Computed values

Calculations on InBiK₂S₄ (space group P2/m) with r²SCAN with spin–orbit coupling yield a r2SCAN Eg w/ SOC of 1.72 eV. Calculations on In₅TlS₈ (space group Cm) with r²SCAN with spin–orbit coupling yield a r2SCAN Eg w/ SOC of 2.11 eV. With r²SCAN with spin–orbit coupling, we obtain for PSe (space group C2/m) a r2SCAN Eg w/ SOC of 0.86 eV. Calculations on PdCaO₃ (space group R3̄) with r²SCAN with spin–orbit coupling yield a r2SCAN Eg w/ SOC of 1.66 eV. With r²SCAN with spin–orbit coupling, we obtain for AuSbS₂ (space group C2/c) a r2SCAN Eg w/ SOC of 1.14 eV. Calculations on C₁₄H₁₅N₃ (space group P1̄) with r²SCAN with spin–orbit coupling yield a r2SCAN Eg w/ SOC of 1.23 eV. With r²SCAN with spin–orbit coupling, we obtain for RhGeTe₃ (space group R3̄) a r2SCAN Eg w/ SOC of 0.13 eV. Calculations on TaSeO5 (space group P1) with r²SCAN with spin–orbit coupling yield a r2SCAN Eg w/ SOC of 3.60 eV. Calculations on HgAgKSe₂ (space group C2/m) with r²SCAN with spin–orbit coupling yield a r2SCAN Eg w/ SOC of 0.45 eV. Calculations on Y₇PBr₁₂ (space group R3̄) with r²SCAN with spin–orbit coupling yield a r2SCAN Eg w/ SOC of 0.08 eV. Calculations on Y2Ti2O5S2 (space group I4/mmm) with r²SCAN with spin–orbit coupling yield a r2SCAN Eg w/ SOC of 1.10 eV. In experiments on it, the band gap is 1.9 eV (Ruddlesden-Popper type layered perovskite, tetragonal, powder, UV-vis diffuse reflectance spectroscopy). With r²SCAN with spin–orbit coupling, we obtain for RbSiH (space group P2₁/m) a r2SCAN Eg w/ SOC of 1.04 eV.